Calculated properties

[r²SCAN shifted to the HSE06 gap] monoclinic RbBiO2 (No. 15): RI at 589 nm (along b) = 1.96, principal refractive index at 589 nm (axis close to the bc-plane normal) = 2.01, 589 nm refractive index for polarization 4° off the c-axis = 2.15
[r²SCAN shifted to the HSE06 gap] trigonal K2Cr2HAsO10 (No. 145): no(589 nm) = 1.83, index of refraction along c at a wavelength of 589 nm = 1.88
[r²SCAN+U shifted to the HSE06 gap] rhombohedral NaCo2TeO6 (No. 146): no(589 nm) = 2.16, index of refraction along c at a wavelength of 589 nm = 2.05
[r²SCAN shifted to the HSE06 gap] trigonal NaLi2LaAs2 (No. 164): no(589 nm) = 4.03, index of refraction along c at a wavelength of 589 nm = 3.78
[r²SCAN shifted to the HSE06 gap] NaNd(SO4)2 (P-1): 589 nm refractive index for polarization 17° off the c-axis = 1.64, refractive index at 589 nm in a direction 8° from the b axis = 1.65, principal refractive index at 589 nm (12° from a) = 1.69
[r²SCAN shifted to the HSE06 gap] hexagonal Rb3ReF8 (No. 186): no(589 nm) = 1.53, index of refraction along c at a wavelength of 589 nm = 1.54
[r²SCAN+rVV10 shifted to the HSE06 gap] monoclinic C18H18O4S2 (No. 5): 589 nm refractive index for polarization 15° off the c-axis = 1.75, RI at 589 nm (along b) = 1.83, principal refractive index at 589 nm (16° from a) = 2.09
[r²SCAN shifted to the HSE06 gap] trigonal La2PH3 (No. 164): no(589 nm) = 3.77, index of refraction along c at a wavelength of 589 nm = 3.69
[r²SCAN+rVV10 shifted to the HSE06 gap] C10H12N4O5 (P-1): principal refractive index at 589 nm (37° from a) = 1.65, refractive index at 589 nm nearly normal to the ab plane = 1.75, refractive index at 589 nm in a direction 38° from the b axis = 1.79
[r²SCAN+U shifted to the HSE06 gap] triclinic GdMgFe2O6 (No. 1): refractive index at 589 nm in a direction 41° from the b axis = 2.29, principal refractive index at 589 nm (44° from a) = 3.01, 589 nm refractive index for polarization 32° off the c-axis = 3.38
[r²SCAN+rVV10 shifted to the HSE06 gap] triclinic C12H20N2O2 (No. 2): principal refractive index at 589 nm (51° from a) = 1.55, refractive index at 589 nm in a direction 43° from the b axis = 1.67, principal refractive index at 589 nm (40° from a) = 1.97
[r²SCAN+rVV10 shifted to the HSE06 gap] monoclinic NpB2O6 (No. 5): 589 nm refractive index for polarization 50° off the c-axis = 1.72, RI at 589 nm (along b) = 1.78, principal refractive index at 589 nm (32° from a) = 1.83
[r²SCAN+rVV10 shifted to the HSE06 gap] trigonal KSrPmBr6 (No. 163): no(589 nm) = 1.77, index of refraction along c at a wavelength of 589 nm = 1.75
[r²SCAN shifted to the HSE06 gap] monoclinic La2FeN3 (No. 15): RI at 589 nm (along b) = 3.92, 589 nm refractive index for polarization 41° off the c-axis = 4.00, principal refractive index at 589 nm (38° from a) = 4.13
[r²SCAN+rVV10 shifted to the HSE06 gap] tetragonal CdAu2I4 (No. 82): no(589 nm) = 2.66, index of refraction along c at a wavelength of 589 nm = 2.69
[r²SCAN shifted to the HSE06 gap] monoclinic Sr2IF3 (No. 12): 589 nm refractive index for polarization 12° off the c-axis = 1.72, principal refractive index at 589 nm (35° from a) = 1.75, RI at 589 nm (along b) = 1.77
[r²SCAN+rVV10 shifted to the HSE06 gap] monoclinic Cs4CuP2Cl12 (No. 12): principal refractive index at 589 nm (27° from a) = 2.00, 589 nm refractive index for polarization 49° off the c-axis = 2.08, RI at 589 nm (along b) = 2.40
[r²SCAN shifted to the HSE06 gap] orthorhombic AgPtInO4 (No. 74): index of refraction along a at a wavelength of 589 nm = 2.56, RI at 589 nm (along b) = 2.49, index of refraction along c at a wavelength of 589 nm = 2.52
[r²SCAN shifted to the HSE06 gap] trirutile magnesium tantalate: no(589 nm) = 2.12, index of refraction along c at a wavelength of 589 nm = 2.21 [measured: refractive index = 2.07 (in the basal plane, direct focusing in a polarizing microscope), refractive index = 2.18 (along c, direct focusing in a polarizing microscope)]
[r²SCAN+U shifted to the HSE06 gap] rhombohedral BaMn3(CO3)4 (No. 155): no(589 nm) = 1.79, index of refraction along c at a wavelength of 589 nm = 1.61
[r²SCAN+rVV10 shifted to the HSE06 gap] tetragonal Zn2SnSe4 (No. 82): no(589 nm) = 2.96, index of refraction along c at a wavelength of 589 nm = 3.09
[r²SCAN shifted to the HSE06 gap] monoclinic Gd(OH)2Cl (No. 11): principal refractive index at 589 nm (axis close to the bc-plane normal) = 1.79, RI at 589 nm (along b) = 1.83, 589 nm refractive index for polarization 5° off the c-axis = 1.83
[r²SCAN shifted to the HSE06 gap] Cu10Te4S13 (Cm): principal refractive index at 589 nm (49° from a) = 3.44, RI at 589 nm (along b) = 3.76, 589 nm refractive index for polarization 15° off the c-axis = 3.97
[r²SCAN+rVV10 shifted to the HSE06 gap] orthorhombic K2AuP (No. 63): index of refraction along a at a wavelength of 589 nm = 2.60, RI at 589 nm (along b) = 3.34, index of refraction along c at a wavelength of 589 nm = 3.81